Calculated properties

Compound & Space group & measured & Functional & Remark & Formation energy [eV per atom] \\
\hline
Cr3Ge & Fm-3m & - & RPA@PBEsol & doubtful: it includes the strain energy of another functional's geometry & 0.03 \\
Pd3Sb & Pm-3m & - & MS-PBEl & - & -0.41 \\
Nb2ReSe4Te2 & P3m1 & - & vdW-DF & doubtful: it includes the strain energy of another functional's geometry & -0.44 \\
PtTe$_2$ & #62 & PtTe2 (P-3m1): formation enthalpy = -81 kJ/mol, or -0.28 eV/atom (powder, 298.15 K, calorimetry) & r2SCAN+D3(BJ) & - & -0.37 \\
Hf$_3$Ta$_2$SbN$_6$ & #156 & - & SOGGA & - & -1.25 \\
Zn$_4$SnTe$_4$Se & #8 & - & DFT-PBEsol & - & -0.33 \\
SrPtS$_2$O & #63 & - & rMS-RPBEl & doubtful: it includes the strain energy of another functional's geometry & -0.93 \\
Pb$_2$HfTiO$_6$ & #123 & - & DFT-r2SCAN & - & -2.68 \\
C5H5ClIAs & No. 11 & - & r2SCAN+D3(BJ) & - & 0.02 \\
Mg2Pt2ZnIn & P-4m2 & - & DFT (LDA) & - & -0.52 \\
Sc$_3$FeO$_6$ & #36 & - & DFT-PBEsol & not the ground state & -3.00 \\
CdPt$_4$Zn$_3$ & #139 & - & SCAN & doubtful: it includes the strain energy of another functional's geometry & -0.53 \\
Hf$_4$Pt$_4$TlInSb$_2$ & #82 & - & SCAN+rVV10 & doubtful: it includes the strain energy of another functional's geometry & -1.11 \\
Mo$_4$Se$_5$Te$_3$ & #156 & - & rev-vdW-DF2 & - & -0.50 \\
TaIrCoCu & #216 & - & DFT-r2SCAN & - & -0.24 \\
MgCrMn2B4 & Pmmm & - & RPA@r2SCAN & - & -0.32 \\